SiC (P-6m2, #187), +3.6% (0001) biaxial strain, out-of-plane dimension fixed / DFT (LDA) (remark: doubtful) / harmonic average of the effective mass of holes over crystal directions 0.666 m_0; vs experimental value: unstrained SiC (phase not stated): hole mass 1 m_e
NbNiAl2 (I-4m2, #119) / DFT (PBEsol) / density of states N(E) averaged over approximately EF ± 0.2 eV 0.864 states/eV per atom / mean carrier speed at the Fermi energy 2.873 10⁵ m/s
PdNi2 (P6_3/mmc, #194), at 7.5 GPa / DFT (LDA) / density of states N(E) averaged over approximately EF ± 0.2 eV 1.962 states/eV per atom / spin polarisation in the vicinity of the Fermi level -64.37 % / largest single-site spin moment (m_max) 0.602 μB
WHf4C5 (R-3m, #166) / SevenNet-0 (machine-learned potential) / C44 159.3 GPa / Poisson's ratio from the Hill-averaged bulk and shear moduli 0.303 / longitudinal wave speed cL in a polycrystal 5.731 km s⁻¹ / polycrystalline transverse sound velocity 3.049 km s⁻¹ / Debye temperature from elastic constants 442.2 K
CrS2, sheet / revPBE / theoretical electronic band gap 0.00 eV
AgCuAu2Sn2 (Cmcm, #63), -1.2% isotropic strain within the (001) plane / DFT (PBEsol) (remark: doubtful) / strain energy per atom 2.724 meV per atom
tetragonal SrTiO3 (I4/mcm, #140), -2% isotropic strain within the (001) plane / rigid-ion Morse (force field) (remark: doubtful) / volume per atom 11.8 A^3/atom; vs experimental value: unstrained SrTiO3 (I4/mcm): volume 11.84 Å³/atom (diffraction)
Ni2GeO4 (Fd-3m), -0.75% biaxial strain in the (001) plane / CHGNet 0.3.0 (machine-learned potential) / strain energy per atom 0.569 meV per atom / direction-averaged in-plane stress σip (positive for tension) -1.347 GPa
ZrVN2 (P-6m2, #187) / SevenNet-0 (machine-learned potential) (remark: without LO-TO splitting) / highest Γ-point phonon frequency 579 cm⁻¹
YScInN3 (Imm2, #44) / DFT (PBEsol) / a-axis lattice constant 3.310 Å / lattice parameter b 4.694 Å / c lattice constant 9.823 Å / calculated density 6.325 g cm⁻³ / mean NN distance 2.286 Å
SnWO5 (I4mm) / DFT (LDA) / volume per atom 17.9 A^3/atom
TiMoTe4, isolated sheet, cell parameters taken from WMoTe4 / DFT (PBEsol) / density of states N(E) averaged over approximately EF ± 0.2 eV 0.907 states/eV per atom
zinc-blende Si0.5Ge0.5 / hybrid DFT (HSE06) / theoretical minimum direct band gap 2.519 eV
Fe3Co4Ni (Amm2) / revPBE / net spin moment 1.81 Bohr magnetons per atom
chalcopyrite CuGaTe2 (I-42d, #122), +1.6% isotropic strain within the (001) plane / DFT (PBE) / lowest zone-centre optic mode frequency (negative when imaginary) 56.29 cm⁻¹
Mn6OsPtN2 (P4/mmm, #123) / PET-OMat-S (machine-learned potential) / C44 75.18 GPa / Poisson's ratio from the Hill-averaged bulk and shear moduli 0.250 / longitudinal wave speed cL in a polycrystal 4.685 km s⁻¹ / polycrystalline transverse sound velocity 2.703 km s⁻¹ / Debye temperature from elastic constants 395.6 K
Al3PAs2 (P3m1, #156) / DFT (LDA) / C13 42.39 GPa / C33 154.7 GPa / C44 37.60 GPa
ordered Sn0.2Si0.8C (P3m1, #156), -3% axial strain along [1-100] at fixed cross-section / DFT (PBE) / mean NN distance 1.903 Å / min. C–1NN distance 1.846 Å / longest C–neighbour distance in the first coordination sphere 2.050 Å
GeSi2 (P3m1, #156) / mBJ / theoretical minimum direct band gap 1.891 eV
W3AlC2 (P63/mmc), +2.25% biaxial strain in the (0001) plane / DFT (PBEsol) / density of states N(E) averaged over approximately EF ± 0.4 eV 0.622 states/eV per atom / strain energy per atom 16.32 meV per atom / direction-averaged in-plane stress σip (positive for tension) 9.271 GPa
PdPt2Ni2 (Imm2, #44) / EAM (force field) / volume per atom 13.3 A^3/atom
Co4GeSn (P-6m2) / DFT (PBE) (remark: doubtful: it includes the strain energy of another functional's geometry) / E_f 0.10 eV/atom
Mg4TeO7 (F-43m, #216) / DFT (PBEsol) / E_f -2.10 eV/atom
Y2GeSnO7 (Cm), -0.75% biaxial strain in the (010) plane / LAK / theoretical electronic band gap 4.05 eV
Ge2Si (P3m1, #156), uniaxially strained by -2% along [11-20] / GFN1-xTB (tight binding) / volume per atom 23.3 A^3/atom
Ta2O5 (Cmmm, #65) / DFT (PBE) (remark: without LO-TO splitting) / highest Γ-point phonon frequency 841 cm⁻¹
Rb2V2Zn5Sb2 (Cmcm) / DFT (PBE) / net spin moment 0.00 Bohr magnetons per atom
Mg2Sn (Fm-3m, #225), cell parameters taken from Mg2Ge / DFT (PBEsol) / bulk elastic modulus 85 GPa
4H-PbI2 (P6_3mc, #186) / hybrid DFT (HSE06) / theoretical minimum direct band gap 2.839 eV; vs experimental value: PbI2 (P63mc): band gap 2.54 eV (nanostructure, 6 nm, 4 K, band-edge exciton photoluminescence peak wavelength)
PbSn (Pm-3m) / MACE-MPA-0 (machine-learned potential) / volume per atom 29.6 A^3/atom
diamond cubic Si / DFT (r2SCAN) / theoretical minimum direct band gap 2.756 eV; vs experimental value: smallest direct gap 3.37 eV (0 K, at Gamma point)
CdZnAl4O8 (F-43m) / DFT (PBEsol) / conduction-band effective mass 0.32 m_0